First-principles data

1. monoclinic AsBaBi2 [No. 12]: DFT (r2SCAN) density ρ 7.405 g/cc, ⟨d_NN⟩ 2.887 Å, unit-cell parameter a 11.11 Å, unit cell dimension b 8.527 Å, cell length c 6.546 Å, lattice angle β of the conventional cell 114.2 deg
2. monoclinic Ga5Mg [No. 12]: DFT (r2SCAN) density of states within about 0.2 eV of the Fermi energy 0.329 states/eV per atom
3. trigonal CrInO8ScW [No. 156]: DFT (PBEsol) median photon energy hν for optical transitions 5.671 eV
4. (001) orthorhombic BaCINO surface [No. 62], 5.9 Å thick layer: HSE12s CBM depth below vacuum 1.9 eV
5. orthorhombic Co2Ge2Ni [No. 51], In atom occupying a Ge lattice site (9-fold site), on 1 of 12 sublattice sites: HSEsol density of states within about 0.4 eV of the Fermi energy 0.333 states/eV per atom
6. triclinic P4PtSi4 [No. 1], As atom occupying a P lattice site (site 3 of 4), 6.25% As-doped: r2SCANh (remark: doubtful: the cell isn't fully relaxed) calculated largest spacing between adjacent energy levels near the Fermi level 0.489 eV, calculated HOMO-LUMO gap 0.489 eV
7. (101) tetragonal Co7Mn3 surface [No. 123], 7.2 Å thick layer: DFT (PBEsol) (remark: not the ground state; doubtful) work function φ 4.4 eV
8. (100) orthorhombic NbSi6TaW surface [No. 42], 4.6 Å thick layer: HSE03 work function φ 4.3 eV
9. (101) tetragonal IrPtSn4 surface [No. 123], 14.8 Å thick layer: HSEsol density of states within about 0.2 eV of the Fermi energy 0.229 states/eV per atom
10. (110) tetragonal Hf3Pd5 surface [No. 123], 12.0 Å thick layer: MACE-MPA-0 (machine-learned potential) surface energy per unit area 1.3 J m-2
11. monoclinic ordered Sn0.5Ge0.5S0.5Se1.5 [No. 12], neutral Se-on-Sn antisite, 24 atoms per supercell, pure elements as reference: r2SCAN+D3(BJ) formation energy E_f 2.2 eV
12. tetragonal BaCo2LaO5 [No. 123]: r2SCAN+rVV10 magnetization M 0.7 Bohr magnetons per atom
13. orthorhombic AlSr6Zn5 [No. 65]: hybrid DFT (HSE06) calculated bandgap energy 0.0 eV
14. Pd3Au4Cu [C2/m]: DFT (r2SCAN) formation energy from the elements -0.1 eV atom⁻¹
15. (100) tetragonal ordered Mg0.5Cd0.5S surface [No. 115], 10.2 Å thick layer: HLE17 CBM depth below vacuum 4.4 eV
16. orthorhombic La2O4SSc2Se [No. 38]: SevenNet-0 (machine-learned potential) cell volume per atom 18 A^3/atom
17. monoclinic ordered PtS1.5Se0.5 [No. 10], two-dimensional crystal, 1L: r2SCAN+D3(BJ) E_vac − E_VBM 6.4 eV
18. orthorhombic Ce2S3 (cerium(III) sulfide) [No. 62], (010) facet, 7.9 Å thick layer: DFT (PBEsol) density of states within about 0.2 eV of the Fermi energy 2.689 states/eV per atom, near-E_F spin polarization 95.05 %, maximum spin magnetic moment on a single atom 0.976 μ_B
19. Sc4Ir2Pt [R-3m], (10-11) surface, 7.7 Å film: DFT (PBEsol) density of states within about 0.2 eV of the Fermi energy 0.767 states/eV per atom
20. Mg4Rh2Ag3 [P-3m1]: PET-MAD-S 1.6 (machine-learned potential) stiffness matrix element C44 32.79 GPa, VRH Poisson's ratio 0.335, longitudinal acoustic velocity (polycrystalline average) 4.431 km/s, polycrystalline transverse sound velocity 2.208 km/s, Debye temperature Θ_D from the average sound velocity 291.6 K
21. cubic AlCoMn2 [No. 216], Ag atom occupying a Mn lattice site (next to 4 Al and 4 Mn), 25% Ag-doped: DFT (PBEsol) (remark: doubtful: the moment doesn't fit the electron count, so bands are partly filled on this k-mesh) total spin moment per cell 6.923 μ_B, maximum spin magnetic moment on a single atom 2.817 μ_B
22. VOF3, sheet: r2SCAN+D3(BJ)-ATM E_vac − E_VBM 10.3 eV
23. monoclinic Hf5N5Zr [No. 12]: v2-sregTM density of states within about 0.4 eV of the Fermi energy 0.362 states/eV per atom
24. (10-10) trigonal CMo2Pt surface [No. 164], 10.0 Å thick layer: DFT (LDA) work function φ 4.5 eV
25. orthorhombic Br2IZr [No. 38], neutral Zr-on-I antisite, 32 atoms per supercell, pure elements as reference: r2SCAN+rVV10 formation energy E_f 5.7 eV
26. triclinic As6Ga4In3P [No. 1]: r2SCAN-L calculated largest spacing between adjacent energy levels near the Fermi level 0.371 eV, calculated HOMO-LUMO gap 0.371 eV
27. CdZn5Se6 [C222], Ga substituting for Zn (site 1 of 3), 1 in 10: DFT (r2SCAN) calculated largest spacing between adjacent energy levels near the Fermi level 1.312 eV, calculated HOMO-LUMO gap 0.000 eV [experiment: undoped CdZn5Se6 (alloy, F-43m): band gap 2.43 eV (295 K, free-exciton photoluminescence)]
28. monoclinic O6Ta2V [No. 12]: DFT (r2SCAN) formation energy from the elements -2.9 eV atom⁻¹
29. Ag2GaGeTe4 [I-4], neutral Ge-on-Ag antisite (site 1 of 2), 32-atom cell: SG4 density of states within about 0.4 eV of the Fermi energy 0.332 states/eV per atom
30. Pd3Au8 [C2/m], Hg substituting for Au (site 3 of 4), 1 in 24: DFT (PBEsol) substitution energy -0.2 eV
31. RhSbSe4 [C2/m]: r2SCAN+D3(BJ) formation energy from the elements -0.4 eV atom⁻¹
32. TaPt2 [I4/mmm]: DFT (r2SCAN) unit-cell parameter a 3.388 Å, cell length c 8.445 Å